With HSE, we obtain for wadsleyite (Mg2SiO4) a calculated band-gap energy of 6.64 eV. In the lab, Mg2SiO4 (forsterite, Pnma) shows a band gap of 8.4 eV (single crystal).
Calculations on rhombohedral GaTlF6 [R-3, #148] with r²SCAN yield a bulk modulus K of 34 GPa.
Calculations on RbCdInI4Br2 [C2] (+1.5% biaxial strain in the (001) plane) with HSE yield a calculated band-gap energy of 2.92 eV.
Calculations on Sn4PbZnSe6 [C2/m] with DFT-LDA (remark: doubtful: it includes the strain energy of another functional's geometry) yield a formation energy per atom of -0.39 eV/atom.
With PET-OMAD-S (machine-learned potential), we obtain for monoclinic Mg6SSe2Te3 [Pm, #6] a lowest ω_opt(Γ) (< 0 if imaginary) of 34.26 1/cm.
Calculations on monoclinic Y2Ba2O5 [P21/c, #14] with SevenNet-l3i5 (machine-learned potential) yield a lowest ω_opt(Γ) (< 0 if imaginary) of -52.75 1/cm.
With PBEsol+D3, we obtain for trigonal Mg5SnSe4Te2 [P3m1, #156] a harmonic average of the effective mass of holes over crystal directions of 1.759 m_0.
Calculations on cubic Co7W [Fm-3m, #225] (on the lattice of WCu7) with OFR2 yield a near-Fermi-level density of states (DOS, window half-width ≈ 0.2 eV) of 0.988 states/eV per atom, a spin polarization near E_F of -71.62 % and a largest atomic spin magnetic moment of 2.056 Bohr magnetons.
Calculations on tetragonal Nb5Se4 [I4/m, #87] with GFN1-xTB (tight binding) yield a near-Fermi-level density of states (DOS, window half-width ≈ 0.2 eV) of 1.504 states/eV per atom.
With PBEsol+D3, we obtain for hexagonal InSeBr [P63mc, #186] (remark: doubtful: the cell is unstable against strain in DFT) a single-crystal elastic constant C44 of 11.30 GPa and a ν_VRH of 0.300.
Calculations on Mg2Cd4Se2S3Te [Cm] with BLYP yield a calculated band-gap energy of 0.99 eV.
With GGA-PBEsol, we obtain for hexagonal Al3Cu2Lu [P6/mmm, #191] a near-Fermi-level density of states (DOS, window half-width ≈ 0.2 eV) of 0.270 states/eV per atom, a Hill-averaged shear modulus G_H of 77.48 GPa, an aggregate Young's modulus Y (VRH) of 188.2 GPa, a single-crystal elastic constant C11 of 199.8 GPa, a single-crystal elastic constant C12 of 52.22 GPa and a single-crystal elastic constant C13 of 64.56 GPa.
With SOGGA, we obtain for monoclinic Al2CuAg2 [C2/m, #12] a near-Fermi-level density of states (DOS, window half-width ≈ 0.2 eV) of 0.237 states/eV per atom.
Calculations on Cs3ReO4 [Imm2] with GGA-PBEsol yield a formation energy per atom of -1.65 eV/atom.
With HSE, we obtain for LuAlB2O6 [R-3] (+0.8% biaxial strain in the (0001) plane) a volume per atom of 9.6 Å³ per atom.
Calculations on trigonal Ge2As2Te5 [P-3m1, #164] (+0.5% uniaxial strain along [0001]) with r2SCAN+rVV10 yield a lattice parameter a of 4.111 Å, a lattice parameter c of 16.96 Å, a calculated density of 6.240 g/cc, an average nearest-neighbour interatomic distance of 2.888 Å, a shortest As nearest-neighbour distance of 2.830 Å and a first-shell As bond distance (max.) of 3.018 Å. When unstrained Ge2As2Te5 (trigonal, P-3m1) is measured, a = 4.084, c = 17.01 Å and the density is 6.3 g/cm³ (X-ray density).
Calculations on cubic YSe [F-43m, #216] with BLYP yield a bulk modulus K of 46 GPa. Measurements on YSe (Fm-3m) find a bulk modulus of 82 GPa (powder, high-pressure energy-dispersive XRD).
With HSE, we obtain for orthorhombic GaRhSc [Pnma, #62] a near-Fermi-level density of states (DOS, window half-width ≈ 0.4 eV) of 0.492 states/eV per atom.
Calculations on cubic Co2Mn [Fd-3m, #227] (on the lattice of TiCo2) with r²SCAN yield a single-crystal elastic constant C44 of 72.58 GPa, a largest atomic spin magnetic moment of 3.730 Bohr magnetons, a ν_VRH of 0.399, a longitudinal sound speed in the polycrystalline material of 5.473 km/s, a transverse elastic wave velocity in the polycrystal of 2.245 km/s and an elastic Debye temperature θ_D of 331.6 K.
With r²SCAN, we obtain for monoclinic Al2Tl4Ca3 [C2/m, #12] a calculated band-gap energy of 0.00 eV.
With GGA-PBEsol, we obtain for monoclinic Pb2Li4S5O [Cm, #8] a CBM effective mass of 0.23 m_0.
With BLYP, we obtain for monoclinic PtIr3Ba2 [Cm, #8] (remark: doubtful: it includes the strain energy of another functional's geometry) a formation energy per atom of -0.35 eV/atom.
Calculations on cubic Cu3Cr4LuO12 [Im-3, #204] with SevenNet-0 (machine-learned potential) yield a volume per atom of 10.0 Å³ per atom.
Calculations on trigonal Cd6SSe4Te [P3m1, #156] with MACE-MPA-0 (machine-learned potential) yield a formation energy per atom of -0.60 eV/atom.